DFT results

When Rb8Hg4AlVSi2Te16 (P-42m, No. 111) is calculated with r2SCAN+rVV10, the G is 12 GPa and the Young's modulus of elasticity is 29 GPa. When Nd2IrAg (P21/m) is calculated with r²SCAN (remark: 4f levels left out), the calculated band gap is 0.00 eV. When the (201) surface of YTaC2 (Pnma) is calculated with r²SCAN, the E_vac − E_F is 3.24 eV. When KHf2N3 (P63/mmc) is calculated with HSE, the calculated band gap is 2.77 eV. We ran r²SCAN on SrPtC4 (P6/mmm) and found that its bulk modulus B_0 is 101 GPa. When 2H-MoTe2 (P63/mmc) is calculated with vdW-DF-cx, the V/N is 24.7 Å^3/atom. In experiments on it, the volume is 24.96 Å³/atom (diffraction). We ran r2SCANh on Lu15CoTi8O40 (P1) (no spin) and found that its V/N is 13.6 Å^3/atom. When Be3ZnGa4As4Te4(021) (P2221, No. 17) is calculated with r²SCAN, the surface formation energy is 0.56 J/m^2. When the (21-34) surface of MgTi6Ru7 (R-3) is calculated with r²SCAN, the surface formation energy is 2.84 J/m^2. We ran r²SCAN on HgZn17PdTe18(100) (Pmn21, No. 31) and found that its surface formation energy is 0.28 J/m^2. We ran r²SCAN on K2AuHgC8(0001) (P-6m2, No. 187) and found that its surface formation energy is 0.15 J/m^2. When CaPd3Ti4O12 (Im-3, No. 204) is calculated with HSE, the net magnetic moment μ is 0.00 μB per atom. When SmNiAsO (P4/nmm, No. 129) is calculated with r²SCAN, the volumetric mass density is 7.70 g/cc, the energy relative to the most stable decomposition products is -28 meV atom⁻¹ and the electronic density of states at the Fermi level N(E_F) is 0.35 per eV per atom. We ran r²SCAN on Ra3Ti2O7 (I4/mmm, No. 139) (spin polarization neglected) and found that its volumetric mass density is 8.11 g/cc and its atomization energy per atom is 5.98 eV atom⁻¹. When Ti12GeW2O32 (Fmmm, No. 69) is calculated with r²SCAN, the electronic contribution to the dielectric constant from r2SCAN is 6.33. When Zr4Sn3SiTe4 (P-42m, No. 111) is calculated with r²SCAN, the volumetric mass density is 7.36 g/cc, the energy relative to the most stable decomposition products is 37 meV atom⁻¹, the atomization energy per atom is 4.63 eV atom⁻¹ and the electronic density of states at the Fermi level N(E_F) is 0.19 per eV per atom. When La4Ni2O9 (P42/nnm, No. 134) is calculated with r2SCAN+U, the ΔE_f is -2.82 eV atom⁻¹. When K3Ba(CN2)(OCN)3(-112) (P1, No. 1) is calculated with r²SCAN, the surface formation energy is 0.27 J/m^2. When an interstitial H atom (H_{i}) in RbLiO (Pnma, No. 62) is calculated with the study of a defect in DD-RSH-CAM (with r2SCAN's lattice and size correction), the DD-RSH-CAM defect formation energy of the +1 hydrogen interstitial at the valence band edge (relative to gaseous H2) is -3.29 eV. We ran r2SCAN+U+rVV10 on CrMoO6 (P21/m, No. 11) and found that its ΔE_f is -1.62 eV atom⁻¹. When BiGeSe2I (P63mc, No. 186) is calculated with HSE, the calculated lowest direct bandgap is 1.65 eV. We ran r²SCAN on CsPt8Si8 (P4/m) and found that its V/N is 19.2 Å^3/atom. We ran r²SCAN on LaZnAsO (Cmcm, No. 63) and found that its volumetric mass density is 6.72 g/cc, its energy relative to the most stable decomposition products is 350 meV atom⁻¹, its atomization energy per atom is 4.51 eV atom⁻¹ and its electronic density of states at the Fermi level N(E_F) is 0.05 per eV per atom. When Cu as a dilute alloying solute in ReIr4 (I4/m, No. 87) is calculated with r²SCAN, the E_sol(Cu) is 0.32 eV, the enthalpy of dissolution per Cu atom at saturation is 0.32 eV, the relaxation volume of the Cu solute is -2.2 Å^3 and the solution enthalpy difference (at saturation minus from the element) is 0.00 eV. We ran r2SCAN+rVV10 on ThScBi (I4/mmm, No. 139) and found that its bulk modulus B_0 is 80 GPa. We ran r2SCAN+rVV10 on KLi11Au6Sn6 (P-3m1, No. 164) and found that its bulk modulus B_0 is 46 GPa. When (H3O)8NiSn3Cl24·32H2O (P-1, No. 2) is calculated with r2SCAN+rVV10, the V/N is 10.9 Å^3/atom. We ran r²SCAN on Li3PO4 (I-42m) and found that its ΔE_f is -2.57 eV atom⁻¹. As measured, Li3PO4 (phase not stated) has a formation enthalpy of -2095.8 kJ/mol (298.15 K). When the (201) surface of Ta3GaGe5 (C2) is calculated with r²SCAN, the surface formation energy is 1.62 J/m^2. We ran r²SCAN on Sc2ON (Fd-3m, No. 227) and found that its volumetric mass density is 4.46 g/cc, its energy relative to the most stable decomposition products is -7 meV atom⁻¹, its atomization energy per atom is 6.69 eV atom⁻¹ and its electronic density of states at the Fermi level N(E_F) is 0.28 per eV per atom. We ran r2SCAN+rVV10 on AuNb7S16 (P2/c, No. 13) (remark: the magnetic order is undecided) and found that its net magnetic moment μ is 0.00 μB per atom. When Cs2Cd3S4 (Ibam) is calculated with r²SCAN, the V/N is 29.8 Å^3/atom.